HISS gives tetragonal Sr2Ag2NiO2Se2 (100) (No. 139) (5.9 Å thick film) a valence band maximum below the vacuum level of 4.1 eV.
r2SCAN+rVV10 predicts that ilmenite-type CaSnO3 (11-20) (11.0 Å thick film) has a CBM depth below vacuum of 3.7 eV.
rVV10 gives an isolated sheet of trigonal TiP2O6F2 (No. 164) (3-layer-thick film) a hole conductivity effective mass (directional harmonic mean) of 1.339 m₀.
DFT (LDA) predicts that rhombohedral La2TeH4 (No. 166) (remark: doubtful: it includes the strain energy of another functional's geometry) has a ΔEf of -1.0 eV per atom.
DFT-PBEsol gives trigonal TiMo3Ga2C2 (No. 156) a N(E) within ~0.4 eV of EF of 0.492 states/eV per atom.
DFT-r2SCAN gives rhombohedral Cd2STe (11-20) (No. 160) (4.4 Å thick film) a CBM depth below vacuum of 3.4 eV.
r2SCAN+rVV10 gives the (110) surface of TaCoCuAl (F-43m) (8.4 Å film) a surface energy σ of 2.6 J/m^2.
r2SCAN+SOC predicts that the (101) surface of Nb5S4 (I4/m) (6.2 Å film) has a N(E) within ~0.2 eV of EF of 0.506 states/eV per atom.
DFT-r2SCAN predicts that trigonal Mg2MnPd3 (10-10) (No. 164) (7.6 Å thick film) (remark: not the ground state) has a N(E) within ~0.2 eV of EF of 0.384 states/eV per atom and a DOS spin polarization near EF of -9.54 %.
optB88-vdW gives P substituting for O (site 1 of 4) in monoclinic La2TaNbO8 (No. 3) (12.5% P-doped) a theoretical gap between the highest occupied and lowest unoccupied levels of 0.498 eV.
DFT-HSE06 gives orthorhombic CsAgSe4 (No. 19) a theoretical largest gap near EF of 2.160 eV and a theoretical gap between the highest occupied and lowest unoccupied levels of 2.160 eV. In experiments on it, the band gap is 1.63 eV (optical diffuse reflectance).
DFT-PBEsol gives a neutral O vacancy (site 1 of 3) in Ti2N2O (P1) (30-atom cell) (remark: doubtful: it relaxed to a cell whose proportions differ from the given one's by over 8%) a theoretical largest gap near EF of 0.856 eV and a theoretical gap between the highest occupied and lowest unoccupied levels of 0.209 eV.